Compound; Space group; System; Functional; Remark; Result; observed
21R-carborundum; -; S_C (site 6 of 7), 4.76% S doping; PBE0; doubtful; computed widest gap near the Fermi level 1.979 eV; undoped SiC (21R, R3m): band gap = 2.86 eV (exciton energy gap, at 4.2 or 6 K)
ordered Ga0.4Al0.6As; C2; neutral As_Al (site 2 of 2), supercell of 40 atoms; HSE; doubtful; computed widest gap near the Fermi level 0.909 eV; -
CaYCuTe3; Cmcm; -; rev-vdW-DF2; -; "computed widest gap near the Fermi level 0.477 eV; computed gap between filled and empty levels 0.477 eV"; -
Sc2InN3; Pmmm; Al_In, 1 out of 4; HSE; -; "computed widest gap near the Fermi level 1.867 eV; computed gap between filled and empty levels 1.867 eV"; -
Hf2TiN2O3; Amm2; -; HSE; -; "computed widest gap near the Fermi level 3.256 eV; computed gap between filled and empty levels 3.256 eV"; -
HfPt4S2Se8; P-3m1; neutral V_S, supercell of 45 atoms; PBE0; -; "computed widest gap near the Fermi level 0.551 eV; computed gap between filled and empty levels 0.551 eV"; -
MgCd2Zn3Se6; P3m1; -; HSE; -; "computed widest gap near the Fermi level 1.988 eV; computed gap between filled and empty levels 1.988 eV"; -
RuPS; P2_1/c; Se_S, 1 out of 12; HSE; -; "computed widest gap near the Fermi level 1.292 eV; computed gap between filled and empty levels 1.292 eV"; -
Ba3As2O8; R-3m; H_O (2-fold site), 1 out of 16; HSE; -; "computed widest gap near the Fermi level 2.225 eV; computed gap between filled and empty levels 1.835 eV; net spin moment of the cell 1 μB"; -
Mg3Cd3Se4Te2; P1; neutral Te vacancy (next to 2 Cd and 2 Mg), 24-atom cell; r2SCAN+D4; -; "computed widest gap near the Fermi level 1.409 eV; computed gap between filled and empty levels 1.409 eV"; -
β-gallia; C2/m; Se_Ga (6-fold site), 1 out of 16; r2SCAN+rVV10; -; "computed widest gap near the Fermi level 2.625 eV; computed gap between filled and empty levels 0.000 eV"; undoped Ga2O3 (beta (monoclinic), C2/m): band gap = 4.7 eV (XPS O 1s energy loss)
KBe4As3; P4/mmm; neutral V_K, supercell of 32 atoms; GGA-PBEsol; -; "computed widest gap near the Fermi level 0.395 eV; computed gap between filled and empty levels 0.000 eV"; -
Tl3OAt; P6_3/mmc; -; r2SCAN+D3(BJ)-ATM; -; "computed widest gap near the Fermi level 1.507 eV; computed gap between filled and empty levels 1.507 eV"; -
cubic cerium(IV) oxide; -; C_O, 2.5% C doping; HSE; doubtful; computed widest gap near the Fermi level 1.504 eV; undoped CeO2 (Fm-3m): band gap = 3.2 eV (approximate value)
ordered Mg0.375Hg0.125Zn0.5Te; P3m1; -; HSE; -; "computed widest gap near the Fermi level 1.461 eV; computed gap between filled and empty levels 1.461 eV"; -
rhombohedral double perovskite Ba2BiTaO6; -; Zr_Ba, 1 out of 6; GGA-PBEsol; -; "computed widest gap near the Fermi level 1.833 eV; computed gap between filled and empty levels 0.651 eV"; Ba2BiTaO6 (R-3): band gap = 3.2 eV (film, 40 nm, optical absorption)
La4N2Se3; C2/c; Sb_Se (14-fold site), 1 out of 12; HSE; -; "computed widest gap near the Fermi level 0.821 eV; computed gap between filled and empty levels 0.736 eV; net spin moment of the cell 1 μB; largest spin moment on one atom 0.470 μB"; -
lithia; Fm-3m; H_O, 1 out of 16; LDA; doubtful: the moment doesn't fit the electron count, so bands are partly filled on this k-mesh; "computed widest gap near the Fermi level 4.886 eV; computed gap between filled and empty levels 0.000 eV"; undoped Li2O (Fm-3m): band gap = 8.0 eV (single crystal)
CsMgTlF4; I4mm; neutral Tl_Cs, supercell of 35 atoms; DD-RSH-CAM; -; "computed widest gap near the Fermi level 7.160 eV; computed gap between filled and empty levels 7.160 eV"; -
ordered Mg0.25Hg0.25Zn0.5Se; Cm; -; GGA-PBEsol; -; "computed widest gap near the Fermi level 0.681 eV; computed gap between filled and empty levels 0.681 eV"; -
K2CaHfSe4; P2/m; Sb substituting for Ca, 1 in 4; TASK; -; "computed widest gap near the Fermi level 1.914 eV; computed gap between filled and empty levels 0.000 eV"; -
ordered GeSb2S0.5Te3.5; Cm; neutral V_Te (site 4 of 7), supercell of 42 atoms; r2SCANh; doubtful; "computed widest gap near the Fermi level 0.288 eV; computed gap between filled and empty levels 0.288 eV"; -
NaRa2O6At; Fm-3m; -; CAM-B3LYP; doubtful; computed widest gap near the Fermi level 5.519 eV; -
Sb6S2Se4Te3; P1; neutral V_Se (site 1 of 4), supercell of 30 atoms; r2SCAN0; -; "computed widest gap near the Fermi level 1.433 eV; computed gap between filled and empty levels 1.433 eV"; -
Ca3ZnO4; Pmn2_1; -; r²SCAN; -; "computed widest gap near the Fermi level 2.928 eV; computed gap between filled and empty levels 2.928 eV"; -
CaY2O4; Fd-3m; -; HSE; -; "computed widest gap near the Fermi level 5.813 eV; computed gap between filled and empty levels 5.813 eV"; -
1T-hafnium(IV) selenide; -; Sb_Hf, 1 out of 9; r2SCAN+rVV10; -; "computed widest gap near the Fermi level 0.846 eV; computed gap between filled and empty levels 0.000 eV"; undoped HfSe2 (P-3m1): band gap = 1.1 eV
ordered PbS0.5Te0.5; Pmc2_1; Ga_Pb (6-fold site), 1 out of 16; HSE; -; "computed widest gap near the Fermi level 0.479 eV; computed gap between filled and empty levels 0.000 eV"; -
YAgSnTe3; P2_1/m; neutral V_Te (next to 2 Sn and 3 Y), supercell of 24 atoms; HSE; -; "computed widest gap near the Fermi level 0.878 eV; computed gap between filled and empty levels 0.878 eV"; -
Ca2SnSe4; Cmmm; neutral Se_Sn, supercell of 28 atoms; BEEF-vdW; -; "computed widest gap near the Fermi level 0.867 eV; computed gap between filled and empty levels 0.867 eV"; -
YCuTe2; P2/m; Ag_Cu, 12.5% Ag doping; r2SCAN+D3(BJ)-ATM+SOC; -; "computed widest gap near the Fermi level 0.377 eV; computed gap between filled and empty levels 0.377 eV"; undoped YCuTe2 (low-temperature trigonal, P-3m1): band gap = 0.6 eV (ceramic)
ordered HfS1.5Te0.5; -; freestanding sheet; HSE; -; "computed widest gap near the Fermi level 0.629 eV; computed gap between filled and empty levels 0.629 eV"; -